Calculated properties

* V12FeGa3 [Pmmm, #47]: r²SCAN ρ 6.90 g/cm3, signed distance to the hull of all other phases (positive above) 30 meV/atom, cohesive energy per atom 4.53 eV/atom, DOS(E_F) 1.07 per eV per atom
* SmPt2Si2 [P4/nmm, #129], (112) surface plane: r²SCAN WF 4.14 eV
* Co21Ga2B6 [Fm-3m], (111) surface: r²SCAN surface energy σ 2.21 J/m²
* Sc3Ir4In [R-3m]: r²SCAN E_form -0.93 eV/atom
* Zr3Cr2Ga6 [Pmmn], (012) surface: r²SCAN surface energy σ 1.71 J/m²
* Mg3Te2Se [Cc]: HSE06 calculated band-gap energy 3.15 eV
* RbZn4P3 [P4/mmm, #123]: LAK atomic volume 21.3 Å^3/atom [lab value: volume 20.74 Å³/atom (200 K, diffraction)]
* Tl3HoS3 [P21/m]: r2SCAN+rVV10 B_0 25 GPa
* NiAs-type manganese selenide, (11-24) surface plane: r²SCAN surface energy σ 0.56 J/m²
* Tl2SnSb2S6 [P-3, #147]: r2SCAN+rVV10 shear modulus 17 GPa, Young's modulus E 43 GPa
* gamma-triphosphorus pentanitride: r²SCAN B_0 146 GPa [lab value: bulk modulus 116 GPa (powder, synchrotron XRD in a diamond anvil cell to 32.6 GPa)]
* Fe3Co4 [I4/mmm, #139], (107) surface plane: r²SCAN WF 4.90 eV